Simulation summary

P3N3Br8 (space group #8) | r²SCAN+rVV10 | atomic volume: 28 Å³ per atom
MoBr3 (space group #59) | r²SCAN+rVV10 | mass density: 4.91 g/cm³ | cohesive energy: 3.35 eV per atom [expt.: MoBr3 (hexagonal, P63/mcm): density = 4.89 g/cm³ (298 K)]
Th3MnSb3N3 (space group #129) | r2SCAN meta-GGA | mass density: 8.48 g/cm³ | energy relative to the most stable decomposition products: -4 meV/atom | cohesive energy: 5.69 eV per atom | N(EF): 0.08 per eV per atom
CaFeO3 (space group R-3c) | r²SCAN+U | maximum local moment m_max: 3.48 Bohr magnetons | μ_0M_s: 0.87 T | absolute DOS spin polarization at EF: 100 % [expt.: CaFeO3 (Pnma): ordered moment = 3.5 μB (for Fe, the larger of two Fe moments, in a spiral model, at 15 K, by neutron diffraction, on a powder)]
LiBaPb2MgF9 (space group Cm) | HSE06 hybrid DFT | calculated direct band gap: 6.18 eV | mass density: 6.41 g/cm³
ordered Cs0.5Na0.5VO3 (space group #15) | r2SCAN meta-GGA | formation enthalpy: -2.5 eV per atom
NH4FeF4 (space group #120) | r²SCAN+rVV10 | mass density: 2.80 g/cm³ | energy relative to the most stable decomposition products: -32 meV/atom | cohesive energy: 3.92 eV per atom
SnSr3Se4 (space group #42) | r²SCAN+rVV10 | total magnetic moment per atom: 0.0 Bohr magnetons per atom